Simulation summary

- Zr2TiNb6 (Fmmm): DFT (PBEsol) (remark: without LO-TO splitting) highest phonon wavenumber at q = 0 (without LO–TO splitting) 189 1/cm
- Ti6AgGe (P-6m2), lattice parameters set to Ti6AgSn values: r2SCAN meta-GGA (remark: doubtful) electron-phonon resistivity at 300 K 129.4 μΩ-cm
- TiPd2 (I4/mmm), ε = +3% along [100], all other strain components zero: EAM (force field) (remark: without LO-TO splitting) highest phonon wavenumber at q = 0 (without LO–TO splitting) 218 1/cm
- BeSe (P-3m1): PET-MAD-S 1.6+D3(BJ) (machine-learned potential) volume per atom 18.1 A^3/atom
- wurtzite ZnTe (P63mc), +1.2% biaxial strain parallel to (10-10): Stillinger-Weber (force field) volume per atom 28.7 A^3/atom [observed: unstrained ZnTe (P63mc): volume = 27.59 Å³/atom (diffraction)]
- Na2TiO3 (C2/c): r2SCAN meta-GGA ΔE_f -2.67 eV/atom [observed: Na2TiO3 (phase not stated): formation enthalpy = -380 kcal/mol (298 K)]
- ScAsS3Se (P1): SevenNet-l3i5 (machine-learned potential) lowest zone-centre optic mode frequency (negative when imaginary) 45.18 1/cm
- Sr3Ti2SnO9 (P-3m1): DFT-LDA hole effective mass (harmonic mean over directions) 1.102 mₑ